DFT results

Na₂Er₂B₂SeO₁₀ [#14] (gap: G0W0, wavelength: 193, period: 100, width: 30, height: 150) was studied in Meep, on r²SCAN with the gap of G0W0 from r²SCAN, where its extinction ratio of the wire grid at 193 nm equals 7.1 dB and its wire-grid polarizer transmittance at 193 nm equals 64 %.

1T-PtTe₂ was studied in r²SCAN, from the Fermi surface, where its average Drude plasma frequency calculated with r2SCAN equals 4.34 eV. Experiment gives it a plasma energy of 3.43 eV (in the basal plane, 10 K, Drude-Lorentz fit to infrared conductivity).

Cr₆O₁₁ [#2] was studied in DFT-HSE06, where its calculated direct gap Eg^dir equals 0.23 eV.

Within DFT-r2SCAN, Zr₂V₂C₃ [#12] is found to have an E_form of -0.81 eV atom⁻¹.

Within r²SCAN+rVV10, ordered Mg₀.₈Zn₀.₂Se [#4] is found to have a density of 3.66 g/cm3, a ΔE vs. competing phases of 24 meV atom⁻¹ and an energy of cohesion of 3.57 eV atom⁻¹.

ordered SnTe₀.₂₅S₀.₇₅ [#6] was studied in DFT-HSE06, where its calculated direct gap Eg^dir equals 1.11 eV.

SrCaYRuO₆ [#7] was studied in DFT-r2SCAN, where its density equals 5.20 g/cm3, its ΔE vs. competing phases equals 17 meV atom⁻¹ and its energy of cohesion equals 5.84 eV atom⁻¹.

antiperovskite Mn₃IrN was studied in DFT-r2SCAN, where its modulus of elasticity in shear equals 106 GPa and its elastic modulus (E) equals 264 GPa.

ZrPd2Cu [Pmmn] was studied in DFT-r2SCAN, where its net magnetization equals 0.00 μB per atom.

Cu₂CdGeTeS₃ [#8] (temperature: 300, mass of: Cd, mass: 65.4) was studied in Boltzmann equation in r²SCAN, with Cd's mass set to 65.4, where its κl,avg (300 K, BTE, r2SCAN, mass of one element modified) equals 3.93 W/m-K, its maximum directional κL at room temperature from the r2SCAN phonon Boltzmann transport equation with one element's mass modified equals 4.07 W/m-K, its r2SCAN BTE phonon thermal conductivity κph in the direction of poorest heat conduction at room temperature, with one element assigned a different mass equals 3.68 W/m-K, its r2SCAN-BTE phonon thermal conductivity anisotropy factor (highest/lowest direction) at room temperature after changing the atomic mass of one element equals 1.11, its orientationally averaged lattice thermal conductivity κl at room temperature with monoisotopic elements and mass substitution on one species (Peierls–Boltzmann equation, r2SCAN) equals 3.96 W/m-K and its average phonon linewidth-to-frequency ratio at room temperature from the r2SCAN Boltzmann transport equation with the mass of one element modified equals 3.38 %.

Within DFT-r2SCAN, Tb₂Fe₁₇C₂ [#12] is found to have an atomic volume of 12.8 A^3/atom.

YbF₂ [#136] was studied in DFT-r2SCAN, where its atomic volume equals 16.9 A^3/atom.

Within DFT-HSE06, ZnO [F-43m] is found to have a net magnetization of 0.00 μB per atom. Measurements on ZnO (P63mc) find a saturation moment per atom of 0.0045 μB (298 K, defect-induced magnetism, 480 nm thick film, maximum versus thickness; bulk is diamagnetic, SQUID magnetometry).

Sr₂FeAlPO₃ [#129] was studied in DFT-r2SCAN, where its E_form equals -2.47 eV atom⁻¹.

YPd [Cmcm] was studied in DFT-r2SCAN, where its intraband plasma energy at the r2SCAN level equals 4.77 eV, its r2SCAN resistivity of a square wire of width 8 nm at room temperature equals 19.0 μΩ-cm, its phonon contribution to the resistivity at 77 K (Ziman formula, r2SCAN meta-GGA) equals 3.07 μΩ-cm, its τ_Drude (300 K, r2SCAN) equals 13.8 fs, its temperature coefficient of the phonon-limited resistivity at room temperature in r2SCAN equals 0.347 % per K and its resistivity anisotropy ρ_max/ρ_min (r2SCAN) equals 2.50.

BaAl2O(BO3)2 [R32] was studied in DFT-HSE06, where its calculated direct gap Eg^dir equals 6.37 eV. Measurements on BaAl2O(BO3)2 (R32) find an optical gap of 6.19 eV.

Within DFT-r2SCAN, YScO₂(O₂) [#8] is found to have an atomic volume of 11.7 A^3/atom.

Zn2GeO4 [R-3] was studied in DFT-r2SCAN, where its modulus of elasticity in shear equals 30 GPa and its elastic modulus (E) equals 83 GPa.

LiBa₃Os₂O₉ [#194] was studied in DFT-r2SCAN, where its ρλ equals 131.9 10⁻¹⁶ Ω m², its ρλ along the best axis equals 82.3 10⁻¹⁶ Ω m², its resistivity times electron mean free path along the axis where the product is largest equals 188.9 10⁻¹⁶ Ω m² and its charge-current spin polarization Pj (majority spin positive) equals 100 %.

Within DFT-r2SCAN, a (102) slab of CeCr₂Si₂C [#123] is found to have a surface energy per unit area of 1.67 J m-2.

Within r²SCAN+U, MgV₃O₈ [#14] is found to have a density of 3.40 g/cm3 and a ΔE vs. competing phases of 3 meV atom⁻¹. Experiment gives MgV3O8 (orthorhombic) a density of 3.39 g/cm³ (observed).

A (110) slab of β-PbO₂ [#136] was studied in DFT-r2SCAN, where its surface energy per unit area equals 0.81 J m-2.

ZrTaC₂ [#166] was studied in DFT-r2SCAN, where its density equals 10.26 g/cm3, its ΔE vs. competing phases equals -19 meV atom⁻¹, its energy of cohesion equals 8.09 eV atom⁻¹ and its DOS(EF) equals 0.27 per eV per atom.

La₂MgZrO₆ [#14] was studied in r²SCAN+U, where its atomic volume equals 13.3 A^3/atom.